Simulation summary

crystal; space group; case; functional; remark; result; measured
SnSi5C6; Cm; biaxial ε_∥ = -2%, (001) plane; GFN1-xTB (tight binding); doubtful; electron band mass 0.42 m_0; -
MgCdW2O6; Pmn21; (010) in-plane biaxial strain of -3.6%, no out-of-plane cell relaxation; PBEsol; doubtful; energy relative to the unstrained structure 43.76 meV atom⁻¹; -
Hf2SiGeO8; Imm2; -; SevenNet-0+D3(BJ) (machine-learned potential); -; E_f -2.83 eV/atom; -
NbSi4C5; Imm2; -; MACE-MPA-0 (machine-learned potential); -; compression modulus 194 GPa; -
KBiF4; R-3m; -; LDA; doubtful; electron band mass 1.31 m_0; -
CoPd; Cmmm; -; PBEsol; -; atomic volume 12.7 Å³/atom; -
Sn6O; P-31m; pressure: 8 GPa; GFN1-xTB (tight binding); -; atomic volume 17.4 Å³/atom; -
ZnGeN2 (zinc germanium nitride); R3m; -; vdW-DF-cx; -; atomic volume 11.6 Å³/atom; ZnGeN2 (Pna21): volume = 11.40 Å³/atom (diffraction)
Ti5AlI2; I4/mmm; -2% uniaxial strain along [001]; LDA; doubtful: the average over energy may be far from the value at the Fermi level itself, and can even change the other way; D(E) averaged from about 0.2 eV below to about 0.2 eV above E_F 1.034 states/eV per atom; -
PbCdSe2; Cm; cell parameters taken from PbCdS2; HSE06@PBE; -; computed lowest direct bandgap 1.448 eV; -
GdPd3; Pm-3m; biaxial ε_∥ = +0.8%, (110) plane; PBEsol; -; magnetic moment 1.78 μB per atom; unstrained GdPd3 (cubic AuCu3 type, Pm-3m): saturation moment per atom = 1.75 μB (1.8 K, isothermal magnetisation)
zinc-blende InP; F-43m; -0.5% biaxial strain in the (001) plane; Vashishta (force field); -; "energy relative to the unstrained structure 0.379 meV atom⁻¹; average in-plane stress (tensile positive) -0.483 GPa"; -
LuScTa2O8; C2; biaxial ε_∥ = -1%, (001) plane; PBE; doubtful; electron band mass 1.43 m_0; -
CdZn2S3; P3m1; -3.6% uniaxial strain along [1-100]; r2SCAN; -; atomic volume 21.1 Å³/atom; -
2H-silicon carbide; P63mc; -3% uniaxial deformation along [1-100]; PBE; without LO-TO splitting; maximum zone-center phonon frequency (no LO-TO splitting) 828 1/cm; unstrained SiC (3-layer polytype, F-43m): highest zone-centre phonon = 795 cm⁻¹ (Raman)
In2Al2S5O; C2; -; PBEsol; -; "shortest Al–X distance (X in the first shell) 2.046 Å; maximum distance from Al to its first-shell neighbors 2.046 Å"; -